TPSS run on tetragonal Mo₂CrRhN in P4/mmm finished: magnetic moment per atom = 0.23 Bohr magnetons per atom
BLYP run on monoclinic CrCo₂Te₄ in C2/m, fixed CrRh₂Te₄ cell finished: magnetic moment per atom = 0.59 Bohr magnetons per atom
DFT (r2SCAN) run on triclinic Mg₂ZnCoF₈ in P-1 finished: magnetic moment per atom = 0.25 Bohr magnetons per atom
DFT (PBEsol) run on orthorhombic GdNi₂Al₅ in Immm finished: magnetic moment per atom = 0.88 Bohr magnetons per atom
SCAN+rVV10 run on orthorhombic MnGeO₂ in Cmc2₁, (010) in-plane biaxial strain of +2% finished: magnetic moment per atom = 0.00 Bohr magnetons per atom
vdW-DF2 run on hexagonal Fe₂Mo in P6₃/mmc, (11-20) in-plane biaxial strain of +0.75% (remark: doubtful) finished: magnetic moment per atom = 0.41 Bohr magnetons per atom
r2SCAN0 run on monoclinic RbGdSeS in P2/m, fixed CsGdSeS cell finished: magnetic moment per atom = 1.75 Bohr magnetons per atom
DFT (PBEsol) run on tetragonal K₂MoBr₅I in I4mm finished: magnetic moment per atom = 0.22 Bohr magnetons per atom
r2SCANh run on rhombohedral LiLu₂FeO₆ in R-3, spiral magnetic structure, 120° turn angle finished: magnetic moment per atom = 0.00 Bohr magnetons per atom
DFT (PBEsol) run on cubic Co₃NiAl₄ in Im-3m finished: magnetic moment per atom = 0.09 Bohr magnetons per atom
hybrid DFT (HSE06) run on hexagonal Gd2O3 in P-3m1, +1.5% biaxial strain in the (10-10) plane, other dimensions held finished: magnetic moment per atom = 2.80 Bohr magnetons per atom
DFT (r2SCAN) run on hexagonal Fe₄InGaN₂ in P-6m2 finished: magnetic moment per atom = 0.65 Bohr magnetons per atom
DFT (PBEsol) run on tetragonal HfZrTi₂V₂Ru₂ in P-4m2 finished: magnetic moment per atom = 0.00 Bohr magnetons per atom
BEEF-vdW run on cubic CoFe₂Si in Fm-3m finished: magnetic moment per atom = 1.22 Bohr magnetons per atom; vs observed: saturation moment per atom 1.3 μB (polycrystal, 1.8 K, SQUID saturation magnetization)
DFT (PBEsol) run on tetragonal MnIr₅Al₄ in P4/mmm finished: magnetic moment per atom = 0.43 Bohr magnetons per atom
DFT (PBEsol) run on tetragonal Ru₄CoAu₄ in I4/mmm finished: magnetic moment per atom = 0.36 Bohr magnetons per atom
DFT (r2SCAN) run on tetragonal CrCu₂ZnN in P4/mmm finished: magnetic moment per atom = 0.60 Bohr magnetons per atom
DFT (r2SCAN) run on tetragonal FeGeAl in I4mm finished: magnetic moment per atom = 0.33 Bohr magnetons per atom
DFT (r2SCAN) run on Fe3Pd2Ni in Imma, -0.8% biaxial strain in the (001) plane finished: magnetic moment per atom = 1.75 Bohr magnetons per atom
BEEF-vdW run on MnCu2Zn in P4/mmm, -1.5% biaxial strain in the (001) plane, other dimensions held finished: magnetic moment per atom = 0.00 Bohr magnetons per atom
HISS run on Mo3Pt12Al in P4/mmm finished: magnetic moment per atom = 0.36 Bohr magnetons per atom
B3LYP run on C6H23N3NiO7Se in P-1 finished: magnetic moment per atom = 0.05 Bohr magnetons per atom
DFT (r2SCAN) run on MoCd6 in Fm-3m finished: magnetic moment per atom = 0.03 Bohr magnetons per atom
MS0 run on PdNi2CoIn2 in Cmmm finished: magnetic moment per atom = 0.49 Bohr magnetons per atom